Sn₃Ca (Pm3̄m, #221), compare: mixture by LDA against the same mixture → ΔE_LDA vs. competing-phase mixture -75 meV/atom
NiHfP (P6̄m2, #187) by DFT-r2SCAN → calculated density 10.36 g/cm3, cohesive energy (E_coh) 5.96 eV/atom, density of states at the Fermi level 0.542 per eV per atom
IrRe₃ (P6₃/mmc, #194) by phonons alone in PBEsol, at 300 K → electron mean free path at room temperature 5.6 nm
ZrS3 (P21/m) by DFT-r2SCAN → E_f -1.42 eV/atom; vs lab value: formation enthalpy -619.8 kJ/mol (powder, assessed value from Chemical Thermodynamics of Zirconium)
KBiF6 (P42/mcm) by DFT-r2SCAN → calculated density 4.28 g/cm3, formation energy ΔEcp relative to the most competing phases 5 meV/atom, cohesive energy (E_coh) 3.43 eV/atom
CuYCaAs₂ (R3m, #160) by DFT-r2SCAN → calculated density 5.20 g/cm3, formation energy ΔEcp relative to the most competing phases 24 meV/atom, cohesive energy (E_coh) 4.44 eV/atom, density of states at the Fermi level 0.11 per eV per atom
Sb2Br9 (P-3m1) by r²SCAN+rVV10, for the best-conducting or the mean polarisation → lowest plasmon resonance energy (max-conductivity or avg. polarization) 13.80 eV
LaAlGe (P63/mmc) by DFT-r2SCAN → V/N 23.7 Å³/atom; vs lab value: LaAlGe (I41md): volume 23.23 Å³/atom (diffraction)
PdRb₂Cl₆ (P3̄m1, #164) by r²SCAN+rVV10 → E_f -1.45 eV/atom
Au₂ThSi₂ (I4/mmm, #139) by DFT-r2SCAN → average interband ε2 from 800 to 2500 nm 26.4, mean absorption cross section per unit volume of a small sphere in water at wavelengths from 700 to 1350 nm 5.1 μm² per μm³, mean absorption cross section per unit volume of a small sphere in water at wavelengths from 400 to 700 nm 12.3 μm² per μm³
ordered Ga₀.₅Al₀.₅F₂ (P4/mmm, #123) by DFT-HSE06 → calculated direct band gap 5.03 eV
PdYP (P6₃/mmc, #194) by PBEsol, Reuss's bound at 300 K → bulk modulus in the Reuss approximation at room temperature calculated with the PBEsol functional 115.2 GPa
In₂HgTe₂Cl₄ (P2/m, #10) by optB86b-vdW → calculated density 4.89 g/cm3
Ba2YNbO6 (Fm-3m), temperature: 600, bands: hse06, doping: 21 by Boltzmann transport at a constant relaxation time (r²SCAN's bands fitted to HSE06's, with spin-orbit coupling) → thermoelectric power for 10²¹ holes/cm³ at 600 K assuming a constant relaxation time 221 μV K⁻¹, hole conductivity effective mass at p = 10²¹ cm⁻³ and 600 K 2.21 mₑ, hole complexity factor at 600 K and p = 10²¹ cm⁻³ 4.2, p-type PF_max (600 K, τ = 10 fs) 62.3 μW/(cm K²), (S²σ)_max for hole doping along the highest-PF axis (CRTA, τ = 10 fs, T = 600 K) 62.3 μW/(cm K²), best-to-worst-axis S²σ ratio at 600 K, at the hole concentration that maximizes the best-axis S²σ 1.0
MoO₃·H₂O (P2₁/c, #14) by r²SCAN+rVV10 → E_f -1.66 eV/atom; vs lab value: H2MoO4 (P-1): formation enthalpy -1046 kJ/mol (white form)
PdZn₂O₃ (P4₂/mmc, #131) by DFT-r2SCAN → calculated direct band gap 0.81 eV
post-perovskite IrNaO₃, wavelength: 633, thickness: 10 by DFT-PBEsol → yellowness (b*) 3, chroma C* 14, integrated solar absorptance A_sol of an optically flat surface 63 %, daylight transmittance at a film thickness of 10 nm 58 %, width of the photon-energy range with indefinite permittivity 1.40 eV, polarization-dependent reflectance difference (633 nm) 16 points
Na₆MgCH₄I₈ (Imm2, #44) by DFT-HSE06 → calculated band gap 3.40 eV
ZnLa₃ (Pm3̄m, #221) by r²SCANh → V/N 30.7 Å³/atom
langasite-type NbGa₃Ba₃Si₂O₁₄ by r²SCAN, for one domain at 0 K → magnitude of the longitudinal piezoelectric coefficient d33 along c 0.0 pC/N
ZrLu₂Se₄ (Cmmm, #65) by r²SCAN+rVV10 → calculated density 7.51 g/cm3, formation energy ΔEcp relative to the most competing phases 93 meV/atom, cohesive energy (E_coh) 5.57 eV/atom, density of states at the Fermi level 0.44 per eV per atom
RbIrSeS (P3m1) by DFT-r2SCAN → V/N 22.9 Å³/atom
Ga₂NaKH₈ (R3̄m, #166) by r²SCAN+rVV10 → E_f -0.22 eV/atom
AgLi₂Sb (F4̄3m, #216) by r²SCAN+rVV10 → static relative permittivity 26.7